PET-OMat-S (machine-learned potential) gives Al2 As1 Ga2 N3 [P3m1] (-2.4% axial strain in the [0001] direction) a volume of 13.5 Å³/atom.
DFT-r2SCAN gives Ce1 Ru2 Sb2 [I4/mmm] a volume of 21.6 Å³/atom.
DFT-PBEsol gives MgK2SiSe4 [I-42m] a volume of 31.0 Å³/atom.
MACE-MPA-0 (machine-learned potential) predicts that Ge2STe [R3m] has a volume of 24.7 Å³/atom.
DFT-HSE06 gives Ba1 Cr2 O5 [Pmmn] (+1.5% axial strain in the [001] direction) a volume of 14.3 Å³/atom.
EAM (force field) predicts that Pt5Cu [P-6m2] has a volume of 14.4 Å³/atom.
PET-OMat-S (machine-learned potential) gives Au5 Fe1 Pd1 Pt1 [Pmm2] (remark: not the ground state) a volume of 16.7 Å³/atom.
DFT-HSE06 predicts that Ag1 Sr1 Zn1 [P-62m] has a volume of 25.8 Å³/atom.
r2SCAN+D3(BJ) predicts that TiVIr6 [P-6m2] (at 20 GPa) has a volume of 13.2 Å³/atom.
DFT-r2SCAN gives Cr2 Fe1 Na1 O8 [C2/m] a volume of 13.3 Å³/atom.
PET-OMat-S (machine-learned potential) predicts that PdTeSe [Pmn21] has a volume of 23.6 Å³/atom.
DFT-HSE06 predicts that Al1 Ti1 Zn1 [P6_3/mmc] has a volume of 15.4 Å³/atom.
DFT-PBEsol predicts that Al3 Cu3 Ni1 [R3m] has a volume of 12.8 Å³/atom.
DFT-HSE06 gives Hf1 O2 Ti1 Zr2 [P1] (at a pressure of 4.5 GPa) a volume of 14.4 Å³/atom.
DFT-PBEsol predicts that Cu2Ga2STe3 [P1] has a volume of 24.5 Å³/atom.
DFT-PBEsol gives Co2 Hf1 Ni2 Zn2 Zr1 [P-4m2] a volume of 13.3 Å³/atom.
DFT-PBEsol gives ordered In0.75Ga0.25N [R-3m] (at a pressure of 5 GPa) a volume of 11.5 Å³/atom.
DFT-PBEsol gives Al4 Cu2 Ni1 Rh1 [Immm] a volume of 12.7 Å³/atom.
MS2 gives Ga2 La1 Si2 [P-3m1] a volume of 21.2 Å³/atom.
rev-vdW-DF2 predicts that Ga1 Se3 [Cmcm] has a volume of 23.3 Å³/atom.
DFT-r2SCAN gives Pt2 Si2 Ti1 Zr1 [R3m] a volume of 17.9 Å³/atom.
DFT-r2SCAN gives ordered CaAl1.5Ga2.5 [Amm2] (biaxially strained by +2% in the (010) plane) a volume of 21.0 Å³/atom.
HSE06+D3 gives IrSeF [P3m1] a volume of 17.0 Å³/atom.
optB88-vdW gives NiAs-type NbS (-0.75% axial strain in the [11-20] direction) a volume of 15.7 Å³/atom. As measured, unstrained NbS (P63/mmc) has a volume of 15.42 Å³/atom (diffraction).